DFT results

Crystal	Space group	Case	Method	Remark	Result	observed
Rh₂Sn₃Pb	Fmm2, #42	at p = 3 GPa	DFT (r2SCAN)	-	density of states within about 0.2 eV of the Fermi level 0.378 states/eV per atom	-
Sc₂Co₂MnFeGe₄	C222, #21	-	DFT (PBEsol)	not the ground state	computed band gap 0.0 eV	-
MgLaPd2Al	I-4m2	-	DFT (r2SCAN)	-	bulk modulus 88 GPa	-
HgScAu2Si2	P-6m2	+4.5% biaxial strain in the (0001) plane, other dimensions held	DFT (PBEsol)	without LO-TO splitting	highest zone-center phonon 266 cm-1	-
AuGeAs	R3m	on the lattice of AuSiAs	hybrid DFT (HSE06)	-	computed smallest direct gap 2.006 eV	-
Cd₅HgS₄Se₂	P3m1, #156	-	DFT (PBEsol)	-	formation energy -0.5 eV/atom	-
ZnPt₂Si₂	C2/m, #12	-	DFT (r2SCAN)	-	lowest optical phonon at the zone centre (negative if imaginary) 64.89 cm⁻¹	-
SrCuO₂	Cmcm, #63	-	PET-OMat-S (machine-learned potential)	-	lowest optical phonon at the zone centre (negative if imaginary) 82.80 cm⁻¹	-
Mg3Zn2Se2Te3	R3m	+1% biaxial strain in the (10-10) plane	PBEsol+D3(BJ)	-	computed smallest direct gap 0.785 eV	-
LaN	F-43m	-	r2SCANh	-	volume 22 Å³/atom	LaN (Fm-3m): volume = 18.30 Å³/atom (diffraction)
MgNb2Ni3	P4/mmm	-	DFT (PBEsol)	-	volume 14 Å³/atom	-
B20 nickel monosilicide	P2₁3, #198	+2.4% uniaxial deformation along [111], cell otherwise fixed	DFT (PBEsol)	-	density of states within about 0.2 eV of the Fermi level 0.346 states/eV per atom; energy relative to the unstrained cell 5.802 meV/atom; uniaxial stress, positive in tension 6.614 GPa	-
Os₂N	P6₃/mmc, #194	-	DFT (LDA)	-	computed band gap 0.0 eV	-
CuAu-type copper indium disulfide	-	biaxially strained by +3% in the (110) plane	SevenNet-l3i5+D3(BJ) (machine-learned potential)	-	energy relative to the unstrained cell 6.649 meV/atom; mean in-plane stress, positive in tension 1.657 GPa	-
Cs₂CuAuI₆	I4/mmm, #139	-	DFT (PBEsol)	without LO-TO splitting	highest zone-center phonon 256 cm-1	-
ZnAl₂SeTe₃	P1, #1	uniaxial strain ε = -1.5% along [001]	RS-DDH	-	computed band gap 2.5 eV	-
ordered Ge₀.₁₂₅Si₀.₈₇₅	P4̄m2, #115	biaxially strained by +4.5% in the (001) plane	DFT (r2SCAN)	-	volume 21 Å³/atom	-
InGaSeTe	P3m1, #156	biaxially strained by -1% in the (0001) plane	DFT (LDA)	doubtful: the gap is so narrow that the bands may be crossed or inverted	computed band gap 0.1 eV	-
Sc₂HfNbGe₂	P4̄m2, #115	-	DFT (r2SCAN)	-	density 7.101 g/cm³; mean distance to the nearest neighbour 2.831 Å; lattice constant a 3.991 Å; lattice constant c 7.437 Å; mean distance from the Hf site to its 8 nearest neighbours 2.831 Å	-
LaCuRhGe₂	I4̄m2, #119	-	DFT (PBEsol)	-	density of states within about 0.2 eV of the Fermi level 0.705 states/eV per atom; shear modulus (Hill average) 40.38 GPa; Young's modulus (Hill average) 108.7 GPa; elastic constant C11 175.6 GPa; elastic constant C12 72.21 GPa; elastic constant C13 101.2 GPa	-
B11 TiAg	P4/nmm	-	hybrid DFT (HSE06)	-	density of states within about 0.2 eV of the Fermi level 0.303 states/eV per atom	-
TaRuAl	Imma, #74	-	DFT (PBEsol)	-	formation energy -0.3 eV/atom	-
AuSn	P6/mmm, #191	fixed CuSn cell	hybrid DFT (HSE06)	-	computed band gap 0.0 eV	unstrained AuSn (B8_1, P63/mmc): band gap = 0 eV (a metal, no gap)
InGaN2	R-3m	+1.6% biaxial strain in the (10-10) plane	DFT (PBEsol)	-	volume 11 Å³/atom	-